DFT results

Task: estimate the rev-vdW-DF2 result for HfPdSe4 in P2/m (+3% biaxial strain in the (100) plane).
Answer: volume 23.2 Å^3/atom

As measured, NaVS2 (R3m) has a volume of 16.98 Å³/atom (diffraction).
Task: estimate the PBEsol result for NaVS2 in P-3m1.
Answer: volume 17.6 Å^3/atom

Q: What does PBEsol give for Rh3Al4 in Cm?
A: The volume is 14.7 Å^3/atom.

Task: estimate the PBEsol result for Ge7Si3 in R3m (-2% uniaxial strain along [11-20]).
Answer: volume 21.6 Å^3/atom